HSE06 gives AlRu2Si2 (space group P-3m1) (with the lattice vectors of Co2AlSi2) a computed electronic band gap of 0.0 eV.
PBEsol predicts that ordered Mg0.75Cd0.25Te (space group P-43m) ([111] axis strained uniaxially by -0.5%) has a computed electronic band gap of 1.8 eV. In experiments on Mg0.75Cd0.25Te (alloy, F-43m), the band gap is 2.8 eV (film).